Computed values

## Cu2PbO2 (space group C2/c), [001], [010] shear strain component = +1.12%
r2SCAN results
electron effective mass m*: 0.41 m_e

## TiO2 (space group Pnma), +1.5% biaxial strain in the (001) plane
Buckingham (force field) results
remark: doubtful: it relaxed to a cell whose proportions differ from the given one's by over 8%
mean atomic volume: 17 A^3/atom
experiment: unstrained TiO2 (P42/mnm): volume 10.41 Å³/atom (diffraction)

## PdNi2 (space group P6_3/mmc), P = 7.5 GPa
PBEsol results
a: 4.084 Å
unit cell dimension c: 4.872 Å
mass per unit volume: 10.56 g/cm3
average nearest-neighbour interatomic distance: 2.384 Å
d_min(Pd–first shell): 2.358 Å
longest Pd–neighbour distance in the first coordination sphere: 2.654 Å

## Sr2AsF (space group P4/mmm)
PBEsol results
remark: without LO-TO splitting
highest Γ-point phonon frequency: 238 cm-1